Computed values

Calculations on BeZnPb<sub>2</sub>As<sub>4</sub> (I-4) (temperature: 300, mass of: Pb, mass: 72.6) with Boltzmann equation in r2SCAN, with Pb's mass set to 72.6 yield a mean relative phonon linewidth at 300 K (BTE, r2SCAN, one element's mass changed) of 0.67 %, a share of κ<sub>lat</sub> due to interband phonon tunnelling at 300 K (r2SCAN, Boltzmann equation, mass substitution on one element) of 0.40 %, a four-phonon contribution to the total scattering rate of heat-carrying phonons at 300 K with one element's mass modified (BTE, r2SCAN) of 11.1 % and a phonon mean free path at 50% cumulative lattice thermal conductivity at 300 K (BTE, r2SCAN, one element's mass changed) of 218.7 nm.
Calculations on D024 TiPd3 (P63/mmc) with r²SCAN yield a ΔH<sub>f</sub> of -0.66 eV/atom. In the lab, TiPd3 (P63/mmc) shows a formation enthalpy of -260 kJ/mol.
With HSE, we obtain for Na<sub>6</sub>MgCl<sub>8</sub> Suzuki phase a κ<sub>L</sub> along a at 300 K (HSE06, BTE) of 1.22 W/m·K, a lattice thermal conductivity κ<sub>b</sub> at 300 K from HSE06 BTE calculations of 1.22 W/m·K, a lattice thermal conductivity along the c axis at 300 K (BTE, HSE06) of 1.22 W/m·K, a phonon mean free path at 50% cumulative lattice thermal conductivity at 300 K (BTE, HSE06) of 7.0 nm, an isotropic average of κ<sub>l</sub> at 300 K in the absence of isotopic disorder (HSE06 Boltzmann transport calculation) of 1.22 W/m·K and a relative contribution of four-phonon processes to the scattering of heat-carrying modes at 300 K, from the Boltzmann transport equation with HSE06 of 15.5 %.
With r²SCAN, we obtain for the Pt<sub>4</sub>Au<sub>5</sub> (301) surface (I4/mmm) a surface energy per unit area of 1.21 J/m^2.
With r²SCAN, we obtain for SmPtSn (P-62m) (remark: 4f levels left out) a calculated band gap of 0.00 eV.
With r²SCAN, we obtain for Pd<sub>4</sub>Se (P-42<sub>1</sub>c) a ratio of the two largest principal plasma energies (smaller/larger) of 1, a solar absorptance of a flat surface of 44 %, a light transmittance τ<sub>v</sub> of a layer of thickness 10 nm under daylight illumination of 30 %, a plasmonic quality factor −ε<sub>1</sub>/ε<sub>2</sub> at 633 nm of 0.09, a reflectivity R(λ = 633 nm) of 53 % and a polarization-dependent reflectance difference (633 nm) of 0 points.
Calculations on the (001) surface of Bi2O2Te (I4/mmm) with r²SCAN (remark: may be polar) yield a surface energy per unit area of 0.99 J/m^2.
Calculations on CdZr<sub>2</sub>O<sub>5</sub> (Cmcm) with HSE yield a ΔH<sub>f</sub> of -2.93 eV/atom.
Calculations on SrHfO<sub>3</sub> (Pnma) with r2SCAN with the gap of HSE06, with independent particles yield a largest principal refractive index in the long-wavelength limit of 1.96 and a single-oscillator energy E<sub>0</sub> of 10.4 eV.
Calculations on the TbDy<sub>2</sub>Ru (010) surface (Pnma) with r²SCAN yield an E<sub>vac</sub> − E<sub>F</sub> of 2.70 eV.
With r²SCAN, we obtain for ordered Mg<sub>0.2</sub>Hg<sub>0.8</sub>Te (I-4m2) a mean free path above which phonons carry half of the heat at 300 K (Boltzmann transport, r²SCAN) of 34.3 nm and a Γ<sub>4ph</sub>/Γ<sub>total</sub> of heat-carrying phonons at 300 K (r2SCAN, BTE) of 44.2 %.
Calculations on ScMgSn (I4/mmm) with r²SCAN yield a ΔH<sub>f</sub> of -0.53 eV/atom.
Calculations on LuFe<sub>2</sub>ScO<sub>6</sub> (P3) with r²SCAN yield a net magnetization of 0.00 μB/atom.
With r²SCAN, we obtain for GaTa<sub>4</sub>Te<sub>4</sub>Se<sub>4</sub> (F-43m) a spectral width of the transparent region above the lowest plasmon frequency of 0.00 eV, a bandwidth of hyperbolic dispersion of 0.00 eV, a chroma √(a*² + b*²) of 5, a L* of 63.4, an a* (+ red, − green) of 5 and a CIELAB yellow-blue coordinate b* of -1.
Calculations on HfSb (P2<sub>1</sub>3) with r²SCAN yield a volume per atom of 22.1 Å³ per atom.
Calculations on corundum (Al<sub>2</sub>O<sub>3</sub>) with G0W0 from r2SCAN, before the exciton yield a calculated fundamental gap from G0W0 without electron–hole interaction of 9.70 eV.